{"formula": "LiO", "sg": "#136", "case": "neutral point defect H(i), supercell of 32 atoms, under lithium-rich conditions", "xc": "PET-OMat-S (machine-learned potential)", "defect formation energy [eV]": -0.80}
{"formula": "Y6As5S", "sg": "#12", "xc": "rMS-RPBEl", "electronic density of states near the Fermi level (within about 0.4 eV) [states/eV per atom]": 0.169}
{"formula": "AlB2PAs2 (100)", "sg": "#44", "case": "film thickness 8.8 Å", "xc": "PET-OMat-S+D3(BJ) (machine-learned potential)", "surface formation energy [J m-2]": 1.31}
{"formula": "AgAlSiTe2Se2", "sg": "#5", "xc": "HSE06", "Voigt–Reuss–Hill shear modulus [GPa]": 18.30, "Hill-averaged Young's modulus [GPa]": 45.91, "AgAlSiTe4–AgAlSiSe4 mixing energy (I-4 endmembers as reference) [meV atom⁻¹]": 11.52, "νH": 0.255, "polycrystalline longitudinal elastic wave velocity vl [km s⁻¹]": 3.377, "aggregate shear-wave velocity VS [km s⁻¹]": 1.938}
{"formula": "Sr7Bi3O2", "sg": "#139", "xc": "HSE06", "electronic density of states near the Fermi level (within about 0.4 eV) [states/eV per atom]": 0.384}
{"formula": "B11 TiAg", "case": "point defect Mg(Ti), 1-in-16 replacement", "xc": "PET-OMat-S (machine-learned potential)", "ΔE_sub [eV]": 0.61}
{"formula": "RhSn", "sg": "#164", "case": "point defect Cu(Rh), 1-in-18 replacement", "xc": "PBEsol", "ΔE_sub [eV]": 0.69}
{"formula": "KAgRuCl6", "sg": "#149", "case": "neutral point defect Ag(i), periodic cell with 27 atoms", "xc": "LDA", "cell spin magnetic moment [Bohr magnetons]": 5, "highest spin moment of any atom [Bohr magnetons]": 0.994}
{"formula": "Zr4ZnGaC2", "sg": "P-6m2", "case": "Nb substituting for Zr (site 1 of 2), 1 in 16", "xc": "r2SCAN", "electronic density of states near the Fermi level (within about 0.4 eV) [states/eV per atom]": 0.503}
{"formula": "SrIn2N2 (11-20)", "sg": "#194", "case": "film thickness 7.0 Å", "xc": "PBEsol", "surface formation energy [J m-2]": 1.11}
{"formula": "Hf3Co2Au3", "sg": "P-62m", "xc": "PBEsol", "C33 [GPa]": 227.3, "C44 [GPa]": 71.21, "νH": 0.316, "polycrystalline longitudinal elastic wave velocity vl [km s⁻¹]": 4.158, "aggregate shear-wave velocity VS [km s⁻¹]": 2.159, "elastic Debye temperature θD [K]": 282.7}
{"formula": "Gd2O3", "case": "film, in (0001) orientation,, thickness ~12 Å, S replacing the outermost O atoms", "xc": "LAK", "E_vac − E_VBM [eV]": 7.83}
{"formula": "Ag4TeO5", "sg": "#87", "xc": "HSE06", "theoretical bandgap energy [eV]": 0.87}
{"formula": "ScInSnF6", "sg": "P3", "case": "sheet, 1 layer", "xc": "HSE12s", "remark": "doubtful", "E_vac − E_VBM [eV]": 8.14}
{"formula": "ordered ZrSi0.5Ge0.5", "sg": "#26", "xc": "PBEsol", "volume per atom [A^3/atom]": 17.8}
{"formula": "ordered Cs2AuAs0.5Sb0.5", "sg": "#38", "case": "neutral point defect As(Sb), periodic cell with 32 atoms", "xc": "PBEsol", "theoretical largest energy gap near the Fermi level [eV]": 0.872, "theoretical HOMO-LUMO energy gap ΔEHL [eV]": 0.872}
{"formula": "CdO", "sg": "P63/m", "xc": "MACE-MPA-0 (machine-learned potential)", "volume per atom [A^3/atom]": 20.6, "lab value": "CdO (Fm-3m): volume 12.94 Å³/atom (diffraction)"}
{"formula": "Cs2PbCl2At2", "sg": "#139", "case": "neutral point defect Cl(At), 35-atom supercell, referenced to the pure elements", "xc": "rMS-RPBEl", "remark": "doubtful: it includes the strain energy of another functional's geometry", "defect formation energy [eV]": -0.59}
{"formula": "PdNb2S4Se2", "sg": "#12", "case": "point defect Au(Pd), 1-in-5 replacement", "xc": "r2SCAN", "remark": "doubtful: it includes the strain energy of another functional's geometry", "ΔE_sub [eV]": 1.09}
{"formula": "ordered Hf1.5Zr0.5Pd (110)", "sg": "#99", "case": "film thickness 9.3 Å", "xc": "N12-SX", "remark": "doubtful: it includes the strain energy of another functional's geometry", "surface formation energy [J m-2]": 2.04}
{"formula": "YFe2GeP", "sg": "#107", "case": "neutral point defect Fe(P), periodic cell with 25 atoms", "xc": "SCAN+rVV10", "spin polarisation of the electronic states near the Fermi level [%]": -25.48, "cell spin magnetic moment [Bohr magnetons]": 20.96, "highest spin moment of any atom [Bohr magnetons]": 2.252}
{"formula": "stillwellite-type PbBPO5", "case": "neutral point defect V(O) (next to 1 P), periodic cell with 24 atoms", "xc": "HSE06", "theoretical largest energy gap near the Fermi level [eV]": 4.598, "theoretical HOMO-LUMO energy gap ΔEHL [eV]": 4.598}
{"formula": "BaAu2ZnIn", "sg": "#119", "xc": "vdW-DF-cx", "remark": "doubtful: it includes the strain energy of another functional's geometry", "E_form [eV/atom]": -0.48}
{"formula": "VOF2", "sg": "#14", "xc": "HSE06", "remark": "doubtful", "theoretical largest energy gap near the Fermi level [eV]": 3.173}
{"formula": "ScAu3 (100)", "sg": "#59", "case": "film thickness 4.8 Å", "xc": "WC", "surface formation energy [J m-2]": 1.38}
{"formula": "CoNi3", "sg": "#123", "xc": "LDA", "electronic density of states near the Fermi level (within about 0.2 eV) [states/eV per atom]": 1.201, "average Fermi velocity [10⁵ m/s]": 2.832, "spin polarisation of the electronic states near the Fermi level [%]": -69.96, "highest spin moment of any atom [Bohr magnetons]": 1.663, "lab value": "CoNi3 (alloy, Fm-3m): ordered moment 1.9 μB (for Co, neutron diffuse scattering)"}
{"formula": "Ti3Pd3Ge2Si", "case": "film, in (10-10) orientation,, ~11 Å thick, indexed on the ordered crystal's axes", "xc": "r2SCAN", "electronic density of states near the Fermi level (within about 0.2 eV) [states/eV per atom]": 0.854}
{"formula": "ordered Ga0.4Al0.6As (010)", "sg": "#8", "case": "film thickness 6.0 Å", "xc": "r²SCAN+D3(BJ)", "surface formation energy [J m-2]": 1.00}
{"formula": "Zr6CI12", "sg": "#148", "case": "point defect Te(I) (3-fold site), 1-in-24 replacement", "xc": "HSE06", "theoretical largest energy gap near the Fermi level [eV]": 1.127, "theoretical HOMO-LUMO energy gap ΔEHL [eV]": 0.000}
{"formula": "Mg3MoO6", "sg": "#148", "case": "neutral point defect Mg(i), periodic cell with 40 atoms", "xc": "PBEsol", "cell spin magnetic moment [Bohr magnetons]": 2}
{"formula": "Sc4InC2S", "sg": "#187", "case": "neutral point defect N(i), periodic cell with 32 atoms", "xc": "r2SCAN", "largest displacement magnitude among host-lattice atoms [Å]": 0.147}
{"formula": "ilmenite-type CaSnO3 (10-11)", "case": "film thickness 18.2 Å", "xc": "HSE06", "EA [eV]": 2.24}